First-principles data

tetragonal lead titanate (+1.5% biaxial strain in (100), no Poisson relaxation) was studied in GGA-PBEsol (remark: without LO-TO splitting), where its highest-frequency Γ mode without LO–TO splitting equals 681 cm-1. Experimentally, unstrained PbTiO3 (tetragonal, P4mm) has a highest zone-centre phonon of 794 cm⁻¹ (single crystal, A1(LO3) mode, Raman). Within PET-OMat-S (machine-learned potential), orthorhombic SnAsGe<sub>2</sub> (Pmm2) (remark: without LO-TO splitting) is found to have a highest-frequency Γ mode without LO–TO splitting of 166 cm-1. Within GGA-PBEsol, rock salt scandium bismuthide (remark: without LO-TO splitting) is found to have a highest-frequency Γ mode without LO–TO splitting of 197 cm-1. cubic Ga<sub>5</sub>CuSe<sub>8</sub> (F-43m) was studied in SevenNet-l3i5 (machine-learned potential) (remark: without LO-TO splitting), where its highest-frequency Γ mode without LO–TO splitting equals 236 cm-1. cubic PtNa<sub>2</sub>Cl<sub>6</sub> (Fm-3m) was studied in GGA-PBEsol (remark: without LO-TO splitting), where its highest-frequency Γ mode without LO–TO splitting equals 360 cm-1. Within PW91, tetragonal Sn<sub>3</sub>Ge (P-4m2) (-1.6% isotropic strain within the (001) plane) (remark: without LO-TO splitting) is found to have a highest-frequency Γ mode without LO–TO splitting of 204 cm-1. orthorhombic lithium tantalate (Cmcm) (-3% biaxial strain in (100), no Poisson relaxation) was studied in GGA-PBEsol (remark: without LO-TO splitting), where its highest-frequency Γ mode without LO–TO splitting equals 913 cm-1. Within vdW-DF-C09, trigonal Pb<sub>2</sub>SeTe (P3m1) (lattice parameters set to Hg<sub>2</sub>SeTe values) (remark: without LO-TO splitting) is found to have a highest-frequency Γ mode without LO–TO splitting of 140 cm-1. hexagonal BiTi<sub>6</sub>Sb (P-6m2) was studied in SevenNet-l3i5 (machine-learned potential) (remark: without LO-TO splitting), where its highest-frequency Γ mode without LO–TO splitting equals 227 cm-1. Within SevenNet-l3i5+D3(BJ) (machine-learned potential), tetragonal TiHfSr<sub>2</sub>O<sub>6</sub> (I4/m) (remark: without LO-TO splitting) is found to have a highest-frequency Γ mode without LO–TO splitting of 815 cm-1. orthorhombic Mg<sub>3</sub>PAs (Pmm2) was studied in SevenNet-l3i5 (machine-learned potential) (remark: without LO-TO splitting), where its highest-frequency Γ mode without LO–TO splitting equals 313 cm-1. Within GGA-PBEsol, cubic calcium zirconate (remark: without LO-TO splitting) is found to have a highest-frequency Γ mode without LO–TO splitting of 612 cm-1. 3R-molybdenum disulfide (+0.75% isotropic strain within the (0001) plane) was studied in PBE+D3(BJ) (remark: without LO-TO splitting), where its highest-frequency Γ mode without LO–TO splitting equals 460 cm-1. In the lab, unstrained MoS2 (P63/mmc) shows a highest zone-centre phonon of 470 cm⁻¹ (300 K, infrared reflectivity). Within GGA-PBE, orthorhombic Al<sub>2</sub>ScYN<sub>4</sub> (Pmm2) (remark: without LO-TO splitting) is found to have a highest-frequency Γ mode without LO–TO splitting of 684 cm-1. Within GGA-PBE, CsCl-type ZnLa (-3% isotropic strain within the (111) plane) (remark: without LO-TO splitting) is found to have a highest-frequency Γ mode without LO–TO splitting of 133 cm-1. orthorhombic TaHf<sub>5</sub>N<sub>6</sub> (Amm2) was studied in SevenNet-0 (machine-learned potential) (remark: without LO-TO splitting), where its highest-frequency Γ mode without LO–TO splitting equals 638 cm-1.